At the DFT (PBEsol) level, HfSn3O8 (No. 47) shows a calculated smallest direct gap of 0.978 eV.

According to HSE06@PBE, NaLi2S3 (No. 38) has a calculated smallest direct gap of 2.642 eV.

According to DFT (PBE), ordered Sn0.5Si0.5O2 (No. 82) (same cell size and shape as GeSiO4) has a calculated smallest direct gap of 3.908 eV.

At the SCAN level, ordered Cd0.5Zn0.5O (No. 156) (+4.5% equibiaxial strain in (0001)) shows a calculated smallest direct gap of 0.387 eV.

At the HSE06@PBE level, MgBe2P2 (P-3m1) shows a calculated smallest direct gap of 3.588 eV.

At the AM05 level, TiGe2O6 (C222) shows a calculated smallest direct gap of 3.922 eV.

According to B3LYP, In3GaP4 (Amm2) (on the lattice of In3GaAs4) has a calculated smallest direct gap of 1.161 eV. Experiment gives In0.75Ga0.25P (P63mc) a band gap of 1.6 eV (nanostructure, 10 K, photoluminescence assigned to band-to-band emission).

According to PBE0@PBE, CuAu-ordered GaAlN2 (P-4m2) has a calculated smallest direct gap of 4.596 eV.

At the GW (G0W0@PBE) level, bromargyrite (silver monobromide) shows a calculated smallest direct gap of 3.872 eV. When AgBr (phase not stated) is measured, the smallest direct gap is 4.44 eV (4.2 K, exciton peak plus binding energy, optical absorption).

According to DFT (PBEsol), HfAuAl (F-43m) has a calculated smallest direct gap of 0.668 eV.

At the HSE06@PBE level, an ultrathin sheet of ordered PbS0.5Se0.5 (biaxially strained in plane by +0.5%) shows a calculated smallest direct gap of 1.787 eV.

At the HSE06@PBE level, α-tellurium(IV) oxide (+0.8% equibiaxial strain in (001)) shows a calculated smallest direct gap of 3.942 eV. As measured, unstrained TeO2 (alpha-TeO2 (paratellurite), P41212) has a smallest direct gap of 3.79 eV (powder, diffuse reflectance spectroscopy).

At the PBE0@PBE level, tetragonal hafnium(IV) oxide (+2% axial strain in the [001] direction) shows a calculated smallest direct gap of 7.277 eV. As measured, unstrained HfO2 (monoclinic, P21/c) has a smallest direct gap of 5.61 eV (powder, 300 K, diffuse reflectance).

According to mBJ, CdZn2S3 (P3m1) (+1.6% biaxial strain in the (0001) plane) has a calculated smallest direct gap of 3.045 eV.

According to PBE0, dicopper sulfide (No. 96) has a calculated smallest direct gap of 2.580 eV. Experiment gives Cu2S (γ (chalcocite), P21/c) a smallest direct gap of 1.83 eV (film, 300 K, transmission and reflection).

According to DFT (PBEsol), ordered Ga0.8Al0.2Sb (No. 82) has a calculated smallest direct gap of 0.294 eV. In the lab, Ga0.8Al0.2Sb (alloy, F-43m) shows a band gap of 0.94 eV (300 K, cast ingot, p-type 8.6e17 to 2.8e18 cm-3, optical).